Simulation summary

SCAN run on Ag-Sn compound Ag5Sn (R32, #155) (remark: doubtful: it includes the strain energy of another functional's geometry) finished: E_form = 0.01 eV/atom
TM run on cobalt metal (Fm-3m, #225), magnetic configuration: parallel finished: net magnetic moment μ = 1.71 μB per atom; vs expt.: Co (close-packed cubic, Fm-3m): saturation moment per atom = 1.7 μB
DFT-HSE06 run on Cr-Pt compound CrPt5 (Pm, #6), uniaxially strained by +1.2% along [010] finished: DOS within ~0.4 eV of EF = 0.602 states/eV per atom, largest local magnetic moment (spin contribution) = 3.473 Bohr magnetons, strain energy Es = 2.465 meV atom⁻¹, uniaxial stress (+ tensile, − compressive) = 4.245 GPa
DFT (LDA) run on Co3Pd2Pt3 (P3m1) finished: net magnetic moment μ = 0.91 μB per atom
PET-OMAD-S+D3(BJ) (machine-learned potential) run on C6H16O14 (P-1, #2), external pressure of 2 GPa finished: V/N = 6.6 Å3/atom; vs expt.: C6H16O14 (P-1) at ambient pressure: volume = 7.50 Å³/atom (295 K, diffraction)
MACE-MPA-0 (machine-learned potential) run on LaCoGeN (P4/nmm, #129) finished: E_form = -0.84 eV/atom
DFT (LDA) run on TiNiGe half-Heusler, uniaxially strained by +2.4% along [111], zero transverse strain finished: harmonic mean of the directional hole effective masses = 0.870 m_0, strain energy Es = 6.684 meV atom⁻¹, uniaxial stress (+ tensile, − compressive) = 7.062 GPa
DFT-PBEsol run on Ba2TlVO6 (barium thallium vanadium oxide) (R-3, #148) finished: ρ_calc = 7.555 g cm⁻³, mean nearest-neighbour distance = 2.089 Å, cell length a = 5.805 Å, c = 14.14 Å, ⟨dNN⟩ (V site, 6-fold coordination) = 1.879 Å